Simulation summary

## ordered Zr0.5Ti0.5Sn in Pmn21, -0.75% biaxial strain parallel to (010)
DFT (r2SCAN) results
volume: 21.5 Å³ per atom

## LuScTa2O8 in P2
DFT (PBE) results
electron effective mass: 1.72 electron masses

## villiaumite (sodium fluoride)
PBE+D4 results
shear modulus (Hill average): 31.19 GPa
Young's modulus (Hill average): 76.89 GPa
elastic constant C11: 99.44 GPa
elastic constant C12: 22.15 GPa
elastic constant C44: 27.02 GPa
observed: shear modulus = 31.4 GPa, Young's modulus = 79.01 GPa (single crystal), C11 = 97 GPa (cubic, single crystal, 298 K), C12 = 24.2 GPa (single crystal), C44 = 28.22 GPa

## ordered In0.5Ga0.5Se in R3m
PBE+D3(BJ) results
volume: 26.7 Å³ per atom

## BiTaC2 in R3m
PBE0 results
calculated smallest direct gap: 2.352 eV

## KLi2BN2 in I4/mmm, +1.5% biaxial strain parallel to (110)
DFT (r2SCAN) results
calculated band gap: 3.99 eV

## CSi3 in P-4m2
PET-OMAD-S (machine-learned potential) results
elastic constant C44: 101.8 GPa

## cobalt metal (Co) in Fm-3m
RPBE results
magnetic moment: 1.69 μB per atom
observed: saturation moment per atom = 1.7 μB (fcc, bulk phase value)

## ScMg2Se3F in P-6m2, +3% biaxial strain in the (0001) plane, other dimensions held
DFT (PBEsol) results
mean distance to the nearest neighbour: 2.608 Å
shortest distance from Sc to its first shell of neighbours: 2.253 Å
longest distance from Sc to its first shell of neighbours: 2.253 Å

## ordered Sn0.5Ge0.5O in P4/nmm
rev-vdW-DF2 results
formation energy: -1.32 eV per atom

## In2AlP3 in P3m1
MACE-MPA-0 (machine-learned potential) results
shear modulus (Hill average): 33.23 GPa
Young's modulus (Hill average): 87.22 GPa
elastic constant C11: 131.2 GPa
elastic constant C12: 55.25 GPa
elastic constant C13: 45.59 GPa
elastic constant C33: 142.0 GPa

## PbTiS3 in R3m, +2% uniaxial strain along [11-20]
rev-vdW-DF2 results
lattice constant c: 29.46 Å
density: 5.241 g/cm³
mean distance to the nearest neighbour: 2.531 Å
shortest distance from Pb to its first shell of neighbours: 2.636 Å
longest distance from Pb to its first shell of neighbours: 2.642 Å
mean transverse strain: -0.564 %
observed: unstrained PbTiS3 (tetragonal): density = 5.6 g/cm³ (experimental density)

## Ni8SiGe3 in P-6m2
DFT (PBE) results
lattice constant a: 4.001 Å
lattice constant c: 10.15 Å
density: 8.442 g/cm³
mean distance to the nearest neighbour: 2.377 Å

## Ba2ZrSnO6 in P4/mmm
DFT (PBEsol) results
formation energy: -2.90 eV per atom

## Sb2SSeTe in R3m, -0.75% biaxial strain parallel to (0001)
GW (G0W0@PBE) results
calculated band gap: 0.67 eV

## rhenium tetraboride (ReB4) in Immm
optB88-vdW results
density of states within about 0.2 eV of the Fermi level: 0.209 states/eV per atom